First-principles data

* monoclinic platinum nickel germanide (PtNi3Ge4) (Pm), uniaxial strain ∥ [010]: +1.5%: r2SCAN meta-GGA volume 14.2 Å³/atom
* monoclinic FePt2Co6 intermetallic (C2/m): r2SCAN meta-GGA volume 12.1 Å³/atom
* rhombohedral cesium rhodium sulfide (CsRhS2) (R3m): HSE06 hybrid DFT volume 22.3 Å³/atom
* cubic Co7Pt intermetallic (Fm-3m): r2SCAN meta-GGA volume 11.6 Å³/atom
* monoclinic barium calcium titanium selenide (BaCaTiSe4) (P21/m): SevenNet-0 (machine-learned potential) volume 29.7 Å³/atom
* trigonal scandium silver selenide (ScAgSe2) (P3m1): MACE-MPA-0 (machine-learned potential) volume 24.4 Å³/atom
* MgCuSTe (P4/mmm), at 4.5 GPa: AM05 volume 18.6 Å³/atom
* tetragonal platinous sulfide (P42/mmc), biaxial ε∥ = +1.5%, (001) plane: WC volume 18.7 Å³/atom [measured: unstrained PtS (P42/mmc): volume 18.36 Å³/atom (diffraction)]
* trigonal nickel ruthenium fluoride (NiRuF6) (P312), uniaxial strain ∥ [1-100]: -3%: r2SCAN meta-GGA volume 11.4 Å³/atom
* monoclinic sodium platinum oxide (Na2PtO3) (C2/m): CAM-B3LYP volume 11.1 Å³/atom [measured: Na2PtO3 (C2/c): volume 11.23 Å³/atom (diffraction)]
* triclinic MgCaP2Te3Se3 (P1): PET-MAD-S 1.6+D3(BJ) (machine-learned potential) volume 28.2 Å³/atom
* Ru6CoIr (Pm-3): GGA-PBEsol volume 13.5 Å³/atom
* monoclinic nickel cobalt gold selenide (Ni2CoAuSe8) (C2/m): r2SCAN meta-GGA volume 19.5 Å³/atom
* BaSrAgSb (F-43m): r2SCAN meta-GGA volume 33.7 Å³/atom
* monoclinic Pd2Ba2SeS3 (Pm): HSE06 hybrid DFT volume 26.6 Å³/atom
* rhombohedral Ti3Co4Ag intermetallic (R-3m): r2SCAN meta-GGA volume 12.8 Å³/atom